Computed values

| Compound | Space group | System | Functional | Remark | Result | experiment |
|---|---|---|---|---|---|---|
| Nb2CuC | R-3m | - | DFT-PBEsol | - | DOS near EF (about ±0.2 eV) 0.599 states/eV per atom; mean magnitude of the group velocity on the Fermi surface 3.840 10⁵ m/s; Hill shear modulus 92.23 GPa; E_VRH 237.9 GPa; C11 357.6 GPa; C12 117.3 GPa | - |
| LaAuGa6 | P4/mmm, no. 123 | at p = 20 GPa | hybrid DFT (HSE06) | - | mean atomic volume 16.8 A^3/atom | - |
| Y2Se3 | P21/m, no. 11 | - | DFT-PBEsol | doubtful | me* 0.48 m_e | - |
| Ba2SrNa | Cmmm, no. 65 | - | DFT (LDA) | - | mean atomic volume 49.1 A^3/atom | - |
| Ba2Au4ZnGaIn2 | C222, no. 21 | (001) biaxial strain, ε = +2% | hybrid DFT (HSE06) | without LO-TO splitting | maximum zone-center phonon frequency (no LO-TO splitting) 146 cm-1 | - |
| PdCu6Ge | P-6m2, no. 187 | - | DFT (r2SCAN) | - | DOS near EF (about ±0.2 eV) 0.277 states/eV per atom | - |
| TiSn3S6Te2 | P3m1, no. 156 | under uniaxial strain of -3% in the [11-20] direction | r2SCAN+SOC | - | DOS near EF (about ±0.4 eV) 0.260 states/eV per atom | - |
| Al6N5P | P31m, no. 157 | - | DFT (r2SCAN) | without LO-TO splitting | maximum zone-center phonon frequency (no LO-TO splitting) 735 cm-1 | - |
| ZrTaSi | Fmmm | - | PET-OMAD-S (machine-learned potential) | - | Hill shear modulus 91.18 GPa; E_VRH 228.2 GPa; relative total energy (P4/nmm phase taken as zero) 29.39 meV/atom; ν (Hill average) 0.251; longitudinal sound velocity vl (polycrystalline) 5.318 km/s; polycrystalline transverse sound velocity 3.066 km/s | - |
| YAuZnAl2 | I4mm | - | MACE-MPA-0 (machine-learned potential) | - | C44 49.65 GPa; ν (Hill average) 0.318; longitudinal sound velocity vl (polycrystalline) 4.514 km/s; polycrystalline transverse sound velocity 2.332 km/s; elastic Debye temperature θD 289.8 K | - |
| CaHfGeO5 | C2/c, no. 15 | (001) biaxial strain, ε = +3% | hybrid DFT (HSE06) | - | theoretical min. direct gap 5.398 eV | - |
| BaSnWO6 | P312 | - | MS-PBEl | doubtful | hole effective mass (harmonic mean over directions) 2.219 m_e | - |
| HfV2Mn | Immm, no. 71 | - | hybrid DFT (HSE06) | - | mean atomic volume 14.4 A^3/atom | - |
| TiTaCu | P4/nmm, no. 129 | - | DFT-PBEsol | - | lowest zone-centre optic mode frequency (negative when imaginary) 100.7 cm-1; phonon contribution to the basal-plane electrical resistivity at 300 K 17.99 μΩ cm; c-axis ρe-ph at 300 K 53.23 μΩ cm; total EPC strength λ 0.582; electronic MFP λe (T = 300 K) 3.581 nm | - |
| BaEu4Cd | P4/mmm, no. 123 | cell parameters taken from BaEu4Y | DFT-PBEsol | - | net magnetic moment μ 5.03 μ_B/atom | - |
| V5Pd | Cmmm, no. 65 | under uniaxial strain of -2.25% in the [001] direction | MEAM (force field) | doubtful: it relaxed to a cell whose proportions differ from the given one's by over 8% | lowest zone-centre optic mode frequency (negative when imaginary) 139.2 cm-1 | - |
| Ta2Hf2GeSi | P4mm, no. 99 | - | hybrid DFT (HSE06) | - | formation energy from the elements -0.26 eV per atom | - |
| La4Al4SeS | C2/m, no. 12 | - | DFT (r2SCAN) | - | lowest zone-centre optic mode frequency (negative when imaginary) 87.39 cm-1 | - |
| Hg3ZnTe4 | I-42m, no. 121 | - | DFT (r2SCAN) | - | length of lattice vector a 6.455 angstrom; unit cell dimension c 12.89 angstrom; density ρ 7.278 g/cc; mean distance to the closest neighbouring atom 2.727 angstrom | - |
| Ca2Pd2Ru2SiGe3 | C2, no. 5 | - | DFT (r2SCAN) | - | density ρ 6.901 g/cc; mean distance to the closest neighbouring atom 2.566 angstrom; length of lattice vector a 5.851 angstrom; length of lattice vector b 10.41 angstrom; unit cell dimension c 5.856 angstrom; conventional-cell β 90.28 ° | - |
| LuTe | P4/nmm, no. 129 | - | DFT (r2SCAN) | - | c-axis ρe-ph at 300 K 337.4 μΩ cm | - |
| CaTi2Cu3 | P4/mmm, no. 123 | - | DFT-PBEsol | - | lowest zone-centre optic mode frequency (negative when imaginary) 85.15 cm-1 | - |
| Mg2Y3Sc | P4/mmm, no. 123 | - | optB88-vdW | doubtful: it includes the strain energy of another functional's geometry | formation energy from the elements -0.03 eV per atom | - |
| LiSi2As3 | Imm2, no. 44 | - | DFT-PBEsol | - | formation energy from the elements -0.17 eV per atom | - |
| ScSi2 | Cmcm | on the lattice of ScGe2 | DFT (r2SCAN) | - | mean distance to the closest neighbouring atom 2.646 angstrom; ⟨dNN⟩ (Si site, 8-fold coordination) 2.789 angstrom | - |
| Cd6ZnS7 | R3m | - | PET-OMat-S (machine-learned potential) | - | Hill shear modulus 18.54 GPa; E_VRH 49.97 GPa; C11 83.45 GPa; C12 40.82 GPa; C13 37.50 GPa; C33 93.60 GPa | - |
| Rb2CaI3Cl | Immm, no. 71 | - | hybrid DFT (HSE06) | - | theoretical min. direct gap 4.883 eV | - |
| Pt4I3Br5 | P1, no. 1 | - | WC | doubtful: it includes the strain energy of another functional's geometry | energy of mixing ΔE_mix (reference states: PtI2 and PtBr2, both in space group P21/c) 6.722 meV/atom | - |
| LaRu2Ga2B | P4/mmm | - | WC | doubtful: it includes the strain energy of another functional's geometry | formation energy from the elements -0.63 eV per atom | - |
| RhPdCuAl | F-43m, no. 216 | - | PET-OMAD-S (machine-learned potential) | - | incompressibility 180 GPa | - |
| S | P3221 | - | DFT (LDA) | doubtful: it relaxed to a cell whose proportions differ from the given one's by over 8% | mean atomic volume 21.3 A^3/atom | S (Fddd): volume = 25.76 Å³/atom (298 K, diffraction) |
| GaBNAs | P-6m2, no. 187 | at p = 1 GPa | r2SCAN+D3(BJ) | without LO-TO splitting | maximum zone-center phonon frequency (no LO-TO splitting) 946 cm-1 | - |